Simulation summary

Formula; Symmetry; expt.; Functional; V/N [Å³ per atom]
MgRh₅; Cm, monoclinic; -; r²SCAN; 14
HfMnPt₆; P4/mmm, tetragonal; -; r²SCAN; 16
ferberite (FeWO₄); P2/c, monoclinic; volume = 11.26 Å³/atom (diffraction); r²SCAN+U; 11
LiAu₃TiTe₄; P-43m, cubic; -; r²SCAN+rVV10; 28
HgSn₂I₄; R-3m, rhombohedral; -; r²SCAN+rVV10; 40
La₂Rh₄Ge₃Sb; P-4m2, tetragonal; -; r²SCAN; 19
VAsO₂Br; P2₁/m, monoclinic; -; r²SCAN+U; 16
La₂Pd₆Si; R-3m, rhombohedral; -; r²SCAN; 19
CaBr₂·2H₂O; C2/m, monoclinic; -; r²SCAN+rVV10; 16
La3YIn; Cmcm; -; r²SCAN; 32
YScMgAg; F-43m; -; r²SCAN; 23
Pt₂RhAl; Fmmm, orthorhombic; -; r²SCAN; 14
MgNi₇B₃; I4₁/amd, tetragonal; -; r²SCAN; 10
PdCuAl₂; P4/mmm, tetragonal; -; r²SCAN; 14
Cs2LiIrH6; P-3m1; -; r²SCAN; 17
C₉H₁₀BrNO₄S; P-1, triclinic; -; r²SCAN+rVV10; 10
Ba₃BiSn₂O₉; P-3m1, trigonal; -; r²SCAN; 15
Co₅Ga; C2/m, monoclinic; -; r²SCAN; 11
Ni₁₂PtGa₃; P4/mmm, tetragonal; -; r²SCAN; 11
Ca₈As₃PI₄; R-3m, rhombohedral; -; r²SCAN+rVV10; 30
AgCuCdSiSe₄; I-4, tetragonal; -; r²SCAN; 24
K2PtO2; Cmc21; -; r²SCAN; 17
ordered Ta₀.₀₆₂₅Nb₀.₉₃₇₅; Cmmm, orthorhombic; -; r²SCAN; 18
C₄H₁₂ORe; C2/c, monoclinic; volume = 9.17 Å³/atom (150 K, diffraction); r²SCAN+rVV10; 9